According to DFT-r2SCAN, CrFe3Pd12 (P4/mmm) has a spontaneous magnetization of 0.50 T and a spin polarization at the Fermi level of -63 %.
At the DFT-r2SCAN level, Nb2Ru3Ga (P4/mmm) shows a spontaneous magnetization of 0.025 T and a spin polarization at the Fermi level of 29 %.
At the DFT-r2SCAN level, MgCd2NpO6 (P2_1/c) shows a spontaneous magnetization of 0.095 T.
According to DFT-r2SCAN, ordered MnCo2Ga0.5Al0.5 (P4/mmm) has a spontaneous magnetization of 1.09 T and a spin polarization at the Fermi level of 22 %.
According to DFT-r2SCAN, Ba3SrAu (Cm) has a spontaneous magnetization of 0.012 T and a spin polarization at the Fermi level of 10 %.
According to r²SCAN+U, Sr6UO8 (Fm-3m) has a spontaneous magnetization of 0.086 T.
At the DFT-r2SCAN level, Tl2BiU3O12 (R-3m) shows a spontaneous magnetization of 0.032 T.
At the r²SCAN+rVV10 level, Rb2NaCu2Cl6 (C2/m) shows a spontaneous magnetization of 0.039 T and a spin polarization at the Fermi level of -100 %.
At the r²SCAN+U level, K4GdNp3O12 (C2/m) shows a spontaneous magnetization of 0.33 T.
According to DFT-r2SCAN, Ni6CuZn2 (C2/m) has a spontaneous magnetization of 0.22 T and a spin polarization at the Fermi level of -54 %.
At the DFT-r2SCAN level, Ba5NiAg (C2/c) shows a spontaneous magnetization of 0.011 T and a spin polarization at the Fermi level of 23 %.
At the DFT-r2SCAN level, PaPuVO6 (P-31c) shows a spontaneous magnetization of 0.57 T.
According to r²SCAN+U+rVV10, (NH4)2CrCl6 (Fm-3m) has a spontaneous magnetization of 0.10 T.
According to r²SCAN+U, Co3OF5 (Cm) has a spontaneous magnetization of 0.11 T.
According to DFT-r2SCAN, TiCoNiIr (Pmmm) has a spontaneous magnetization of 0.35 T and a spin polarization at the Fermi level of -46 %.
At the DFT-r2SCAN level, Ti4Sb2N (I4/mmm) shows a spontaneous magnetization of 0.034 T and a spin polarization at the Fermi level of -4 %.
At the r²SCAN+U+rVV10 level, Tl4MnI7 (P21/m) shows a spontaneous magnetization of 0.12 T and a spin polarization at the Fermi level of 3 %.
According to r²SCAN+U, K2CuPt2O6 (C2/m) has a spontaneous magnetization of 0.076 T.
In experiments on CoPd (phase not stated), the saturation moment per atom is 1.16 μB. At the DFT-r2SCAN level, CoPd (Pmma) shows a spontaneous magnetization of 1.07 T and a spin polarization at the Fermi level of -61 %.
According to DFT-r2SCAN, β-CeS2 has a spontaneous magnetization of 0.17 T and a spin polarization at the Fermi level of 97 %.
According to DFT-r2SCAN, Co3Ga (I4/mmm) has a spontaneous magnetization of 1.24 T and a spin polarization at the Fermi level of -42 %.
According to DFT-r2SCAN, Fe2Al (Pnma) has a spontaneous magnetization of 1.53 T and a spin polarization at the Fermi level of -32 %.
According to r²SCAN+U, YScNpO6 (P-31c) has a spontaneous magnetization of 0.094 T.
According to r²SCAN+U, NiNb2O6 (Pbcn) has a spontaneous magnetization of 0.23 T.
According to DFT-r2SCAN, ScNi3Si2 (C2/m) has a spontaneous magnetization of 0.034 T and a spin polarization at the Fermi level of 5 %.
When Fe0.5Cr0.5 (alloy, Im-3m) is measured, the saturation moment per atom is 0.93 μB (saturation magnetisation at 0 K). According to DFT-r2SCAN, CrFe (P4/nmm) has a spontaneous magnetization of 1.28 T and a spin polarization at the Fermi level of -17 %.
At the r²SCAN+U level, CsCo2PuCl8 (R32) shows a spontaneous magnetization of 0.033 T.
According to r²SCAN+rVV10, KPtCl6 (C2/c) has a spontaneous magnetization of 0.051 T and a spin polarization at the Fermi level of -43 %.
According to DFT-r2SCAN, YAg2F6 (Immm) has a spontaneous magnetization of 0.094 T and a spin polarization at the Fermi level of -100 %.
Measurements on Eu2MgSi2O7 (P-421m) find a saturation moment per atom of 1.1 μB (powder, M(H) up to 9 T at 1.8 K). According to DFT-r2SCAN, Eu2MgSi2O7 (P-42_1m) has a spontaneous magnetization of 0.99 T.
According to DFT-r2SCAN, TiV6Al (Amm2) has a spontaneous magnetization of 0.080 T and a spin polarization at the Fermi level of 33 %.
According to DFT-r2SCAN, CrPt7 (Fm-3m) has a spontaneous magnetization of 0.41 T and a spin polarization at the Fermi level of 25 %.